DFT results

Calculations on Cs₂MgH₂F₂ [I4/mmm, No. 139] (+1.5% uniaxial strain along [001]) with PBEsol yield an average lateral strain of -0.186 %.
Calculations on FeNi₂ [Cmcm, No. 63] with LAK (remark: doubtful: it includes the strain energy of another functional's geometry) yield a ΔE_f of -0.09 eV/atom.
With PET-MAD-S 1.6+D3(BJ) (machine-learned potential), we obtain for GeSi₄C₅ [P3m1, No. 156] (-0.5% biaxial strain in the (0001) plane) an E(ε) − E(0) of 0.923 meV/atom and an average in-plane stress (σ_xx + σ_yy)/2 (tensile > 0) of -2.850 GPa.
Calculations on La₂Fe₃AuSi₄ [P4̄m2, No. 115] with PBE (remark: not the ground state) yield a calculated energy gap of 0.00 eV.
With PBEsol, we obtain for Al₂RuFeO₆ [R3, No. 146] (remark: doubtful) an average DOS within approximately ±0.2 eV of the Fermi level of 0.745 states/eV per atom, a near-E_F spin polarization of -7.63 % and a maximum spin magnetic moment on a single atom of 3.419 μ_B.
Calculations on AlB₅N₃As₃ [C2, No. 5] with GFN1-xTB (tight binding) yield a frequency of the lowest Γ-point optical mode (negative values denote imaginary frequencies) of -120.8 cm-1.
Calculations on Sc₂Ga₂AlN₅ [R3m, No. 160] with LDA yield a cell volume per atom of 9.7 Å3/atom.
With SevenNet-l3i5 (machine-learned potential), we obtain for Lu3InGaN5 [R3m] a frequency of the lowest Γ-point optical mode (negative values denote imaginary frequencies) of 51.87 cm-1.
Calculations on K₄ZnPAs [R3m, No. 160] with r²SCAN yield a cell length a of 5.683 Å, a unit-cell edge length c of 26.48 Å, a volumetric mass density of 2.204 g/cm3 and an avg. NN distance r_NN of 2.862 Å.
Calculations on CSi2 [P-3m1] (-0.75% uniaxial strain along [11-20]) with Tersoff (force field) yield an E(ε) − E(0) of 0.677 meV/atom and an axial stress under uniaxial loading (tensile positive) of -2.242 GPa.
With PET-OMAD-S+D3(BJ) (machine-learned potential), we obtain for LiAgGa₂O₄ [P3m1, No. 156] (+2.4% uniaxial strain along [0001]) a cell volume per atom of 11.8 Å3/atom.
Calculations on Hf₄SSe₆Te [P3m1, No. 156] with PBE+D3(BJ) yield an average DOS within approximately ±0.4 eV of the Fermi level of 0.138 states/eV per atom.
With PET-MAD-S 1.6 (machine-learned potential), we obtain for TiTaW₆ [Pmmm, No. 47] a cell volume per atom of 16.2 Å3/atom.
Calculations on Sr₆SiGeO₂ [Imm2, No. 44] with PBE+D3 yield a calculated energy gap of 0.15 eV.
Calculations on NbP [Fm3̄m, No. 225] with r²SCAN+rVV10 yield a cell volume per atom of 16.3 Å3/atom.
Calculations on Mn₂SeSO₈ [Amm2, No. 38] (spins alternating (100) planes) with PBE yield a net magnetic moment μ of 0.00 μB per atom.
Calculations on InGa₂AlO₆ [R3, No. 146] (R3 order with 54% unlike pairs) with PBE yield a cell length a of 5.123 Å, a unit-cell edge length c of 13.77 Å, a volumetric mass density of 6.005 g/cm3 and an avg. NN distance r_NN of 1.951 Å.
Calculations on α-GaN (-1% uniaxial strain along [0001]) with PBEsol (remark: without LO-TO splitting) yield an ω_max(Γ) of 686 cm-1. Experimentally, unstrained GaN (P63mc) has a highest zone-centre phonon of 692 cm⁻¹ (300 K, inelastic x-ray scattering).
With PBEsol, we obtain for zinc-blende SiGe a calculated E_g (direct) of 1.640 eV.
With LDA, we obtain for InGaS₃ [Cm, No. 8] (+1.5% biaxial strain in the (010) plane, other dimensions held) a CBM effective mass of 0.16 m0.
With r²SCAN, we obtain for a free-standing 2D crystal of Ga₆Te₃Se₂S (+3% uniaxial strain along a shortest lattice vector) an E(ε) − E(0) of 6.129 meV/atom and a uniaxial membrane stress (negative in compression) of 1.939 N/m.
With SevenNet-0 (machine-learned potential), we obtain for a free-standing 2D crystal of VNbS₄ (+1% biaxial strain in its plane) an E(ε) − E(0) of 2.214 meV/atom and a mean in-plane stress (σ_xx + σ_yy)/2 (negative in compression) of 1.116 N/m.
With PBEsol, we obtain for Cd3ZnS2Se2 [R3m] (+3% biaxial strain in the (11-20) plane) an E(ε) − E(0) of 12.18 meV/atom and an average in-plane stress (σ_xx + σ_yy)/2 (tensile > 0) of 2.731 GPa.
With HSE06, we obtain for a free-standing 2D crystal of HfWSe₄ a calculated energy gap of 0.00 eV.